DFT results

[PBE+U] AgCrMnO₄ (Cmcm, orthorhombic): volume = 12.9 Å³ per atom
[RPBE] MgZn₃S₄ (Pm, monoclinic), [010] axis strained uniaxially by +2.4%: energy relative to the unstrained cell = 2.596 meV/atom, uniaxial stress, positive in tension = 1.536 GPa
[PBE0] In₂GaAlSb₄ (P4̄m2, tetragonal), [001] axis strained uniaxially by +3%: theoretical band gap = 1.20 eV
[PBE] SrSc₂ZrO₆ (R32, rhombohedral): mean electron mass = 0.70 electron masses
[WC] vacancy-ordered double perovskite Cs₂PtCl₆, ε_biax = -0.75% in the (001) plane (remark: doubtful): hole mass (harmonic mean over directions) = 3.257 m_e
[LDA] Al₇Ga₂P₃As₆ (Cm, monoclinic), [100] axis strained uniaxially by -3%: theoretical band gap = 0.96 eV
[PBE] V₄Ni₄GaSi₃ (P4̄3m, cubic), at the lattice parameters of V₄Ni₄SnSi₃: mean distance to the nearest neighbour = 2.393 Å, mean distance from the Ga site to its 10 nearest neighbours = 2.676 Å
[PBEsol] Sc4InN5 (C2/m) (remark: without LO-TO splitting): top optical phonon = 595 cm⁻¹
[r2SCAN+D3(BJ)] AuAlO2 (I4mm), at 8 GPa: density of states within about 0.2 eV of the Fermi level = 0.351 states/eV per atom, mean Fermi velocity = 3.386 10⁵ m/s
[MACE-MPA-0 (machine-learned potential)] CsRbZrF6 (P-3m1), +1.5% uniaxial strain along [1-100], other dimensions held: energy relative to the unstrained cell = 0.425 meV/atom, uniaxial stress, positive in tension = 0.420 GPa
[PBE] YAl₄N₅ (R3̄m, rhombohedral): volume = 9.7 Å³ per atom
[PBEsol] TiMo (R-3m): density = 7.615 g/cm³, mean distance to the nearest neighbour = 2.658 Å, lattice constant a = 2.996 Å, lattice constant c = 12.11 Å, mean distance from the Ti site to its 6 nearest neighbours = 2.658 Å
[PBE] AlB₂N₃ (Imm2, orthorhombic), strained +1.5% in shear between [010] and [001]: energy relative to the unstrained cell = 1.469 meV/atom, shear stress = 4.256 GPa
[PBE] PdCrO2 (C2/m), +1.5% biaxial strain in the (001) plane: theoretical band gap = 0.00 eV [experiment: unstrained PdCrO2 (R-3m): band gap = 0 eV (a metal, no gap)]
[GFN1-xTB (tight binding)] In₃BN₄ (Pm, monoclinic): volume = 14.3 Å³ per atom
[r2SCAN] V₄Ni₄GeSi₃ (Pm, monoclinic): density of states within about 0.4 eV of the Fermi level = 0.747 states/eV per atom